Mean speed of sound: calculated and measured

SrSi2 (P4332). Calculations give 3.56 km/s with r²SCAN. In the lab it is 3.62 km/s (polycrystal, average speed of the Debye model).

Mn2SiO4 (Pnma). Calculations give 4.01 km/s with r2SCAN+U. Measurements give 4.05 km/s (measured elastic constants).

Ca3Cr2Si3O12 (Ia-3d). Calculations give 5.54 km/s with r2SCAN+U. Measurements give 5.44 km/s (measured elastic constants).

coesite (SiO2). Calculations give 5.15 km/s with r²SCAN. In the lab it is 5.042 km/s (measured elastic constants).

Fe2SiO4 (Pnma). Calculations give 3.64 km/s with r2SCAN+U. Experiment gives 3.786 km/s (measured elastic constants).

α-Bi2Te3. Calculations give 1.72 km/s with r2SCAN+rVV10. Measurements give 1.778 km/s (continuous-wave resonance).

rock-salt ErSb (Fm-3m). Calculations give 2.54 km/s with r2SCAN+rVV10. In the lab it is 2.4 km/s (rocksalt, ceramic, 300 K, pulse-echo ultrasound).

YbMg2Bi2 (P-3m1). Calculations give 2.15 km/s with r2SCAN+rVV10. In the lab it is 1.995 km/s (polycrystal, 95% dense, 295 K, sing-around ultrasonic).

Au (Fm-3m). Calculations give 1.13 km/s with r²SCAN. In the lab it is 1.362 km/s (Debye average of CRC Handbook measured speeds).

hcp Ti. Calculations give 3.82 km/s with r²SCAN. Experiment gives 3.499 km/s (Debye average of CRC Handbook measured speeds) and 3.539 km/s (polycrystal, 298 K, Debye average of ultrasonic velocities).

galena (PbS). Calculations give 2.33 km/s with r2SCAN+rVV10. In the lab it is 2.128 km/s.

fcc Al. Calculations give 4.39 km/s with r²SCAN. Experiment gives 3.42 km/s (Debye average of CRC Handbook measured speeds).